First-principles data

crystal & symmetry & system & method & result & measured \\
\hline
copper cadmium germanium sulfide & #5 & - & PET-MAD-S 1.6 (machine-learned potential) & volume 19.9 Å³ per atom & Cu2CdGeS4 (Pmn21): volume 19.85 Å³/atom (diffraction) \\
Ti2CuAl & #47 & at p = 16 GPa & r²SCAN & longest distance from Ti to its first shell of neighbours 2.762 Å; change in volume -9.706 % & - \\
Cr2PdTe6 & #162 & uniaxially strained by +1% along [11-20] & rev-vdW-DF2 & volume 25.3 Å³ per atom & - \\
Ba2PtO2F2 & #139 & (110) biaxial strain, ε = -1.2% & GGA-PBEsol & volume 16.7 Å³ per atom & - \\